Computed values

BaAu2P4 (space group Fddd), +2% biaxial strain in the (010) plane by PBEsol → cell volume per atom 22.2 Å³ per atom; vs experimental value: unstrained BaAu2P4 (Fddd): volume 22.54 Å³/atom (293 K, diffraction)
CuS (space group Pmmn) by HSE06+D3(BJ) → cell volume per atom 15.7 Å³ per atom; vs experimental value: CuS (P63/mmc): volume 17.01 Å³/atom (diffraction)
BaCuZnAl (space group R3m, #160) by r2SCAN → cell volume per atom 24.0 Å³ per atom
Ag2CuAl3 (space group Cmmm) by HSE06 → cell volume per atom 15.8 Å³ per atom
NbGa (space group Cmcm) by LDA → cell volume per atom 15.8 Å³ per atom
NbFe4Au (space group F-43m, #216) by MACE-MPA-0 (machine-learned potential) → cell volume per atom 13.4 Å³ per atom
Sn2PtSSe5 (space group P3m1) by vdW-DF3-opt2 → cell volume per atom 23.6 Å³ per atom
LiIBr2 (space group P6_3/mmc, #194) by PBEsol → cell volume per atom 30.3 Å³ per atom